DFT results

Calculations on SnCoHf [No. 216] with r2SCAN yield a shear modulus G of 60 GPa and an elastic modulus of 155 GPa. With r2SCAN+U, we obtain for orthorhombic VErO3 an E_f of -3.33 eV/atom. Calculations on Na3BF4I2 [No. 113] with PBE yield a net magnetization of 0.00 μB per atom. With r2SCAN+rVV10, we obtain for CoRb4O2I2 [No. 71] a density ρ of 3.66 g/cm3, an energy relative to the most stable decomposition products of 123 meV atom⁻¹ and a cohesive energy of 3.28 eV/atom. Calculations on Lu2SrO2F4 [No. 164] with HSE06 yield an E_f of -3.96 eV/atom. With r2SCAN, we obtain for CrKSe [No. 63] an E_f of -0.61 eV/atom. With PBE, we obtain for AlNi2Si [No. 26] an average volume per atom of 12.7 Å^3/atom. Calculations on V5C3H2 [No. 166] with r2SCAN yield a density ρ of 5.72 g/cm3, a cohesive energy of 5.63 eV/atom and an electronic density of states at the Fermi level N(EF) of 0.49 per eV per atom. With r2SCAN, we obtain for LiNiSn [P63/mmc] an average volume per atom of 15.2 Å^3/atom. Calculations on Al3BeMn4 [No. 123] with r2SCAN yield an average volume per atom of 13.1 Å^3/atom. With LDA, we obtain for FeTh3 [No. 62] a net magnetization of 0.00 μB per atom. Calculations on LiWN2 [R3m] with r2SCAN (remark: the magnetic order is undecided) yield a largest local moment of 0.15 μ_B, a magnetic polarization J of 0.15 T, an abs(P(EF)) of 53 % and a lowest energy among non-FM spin configurations, referenced to FM of 1 meV per magnetic atom. Calculations on Gd2PbSe4 [No. 227] with r2SCAN yield an E_f of -1.68 eV/atom. Calculations on Th2LaO4N [No. 160] with HSE06 yield a theoretical electronic band gap of 4.18 eV. With PBE, we obtain for rhombohedral silver bismuth diselenide [No. 166] an average volume per atom of 25.3 Å^3/atom. When AgBiSe2 (R-3m) is measured, the volume is 24.77 Å³/atom (diffraction). With HSE06, we obtain for GeReO4 [No. 109] a theoretical minimum direct band gap of 1.63 eV. Calculations on PaIr2 [Fd-3m] with r2SCAN yield an average volume per atom of 17.8 Å^3/atom. With HSE06, we obtain for CaMgCdP2 [P3m1] an E_f of -0.88 eV/atom. With HSE06, we obtain for NaCuS [P63/mmc] a theoretical electronic band gap of 1.48 eV. With r2SCAN+U, we obtain for RuCoSr2O6 [No. 36] an E_f of -2.11 eV/atom. Calculations on LuTlTe2 [No. 166] with r2SCAN yield a density ρ of 7.79 g/cm3, an energy relative to the most stable decomposition products of -54 meV atom⁻¹ and a cohesive energy of 3.91 eV/atom. When it is measured, the density is 7.73 g/cm³ (α-NaFeO2 type, X-ray density). With r2SCAN, we obtain for CsK2Cu3P2 [R-3m] an average volume per atom of 24.6 Å^3/atom. Calculations on PtKTe2 [No. 12] with PBE yield an average volume per atom of 33.0 Å^3/atom. Calculations on dibismuth tritelluride [No. 164] with PBE yield a net magnetization of 0.00 μB per atom. With r2SCAN+D4, we obtain for P5N5Cl10 [P1] a density ρ of 2.10 g/cm3 and an energy relative to the most stable decomposition products of 7 meV atom⁻¹. In experiments on P5N5Cl10 (phase not stated), the density is 1.98 g/cm³ (orthorhombic). With r2SCAN, we obtain for GeAs [C2/m] a theoretical minimum direct band gap of 0.97 eV. In the lab, it shows a band gap of 0.8 eV (monoclinic layered, single crystal, 77 K, scanning tunnelling spectroscopy). Calculations on CaOs2P2 [I4/mmm] with r2SCAN+rVV10 yield an average volume per atom of 16.0 Å^3/atom. Calculations on uranium monosilicide [No. 62] with r2SCAN yield an E_f of -0.39 eV/atom. In experiments on it, the formation enthalpy is -80.3 kJ/mol (orthorhombic). With r2SCAN+rVV10, we obtain for CrV3O4 [Fmm2] (remark: the magnetic order is undecided) a net magnetization of 0.00 μB per atom. With PBE, we obtain for Ti2ZnO [P63/mmc] a density ρ of 5.60 g/cm3, an energy relative to the most stable decomposition products of 67 meV atom⁻¹, a cohesive energy of 5.02 eV/atom and an electronic density of states at the Fermi level N(EF) of 0.42 per eV per atom. With r2SCAN, we obtain for lanthanum nickel dicarbide [No. 9] an average volume per atom of 13.8 Å^3/atom. Calculations on PbHgBa [No. 194] with r2SCAN+rVV10 yield a net magnetization of 0.00 μB per atom.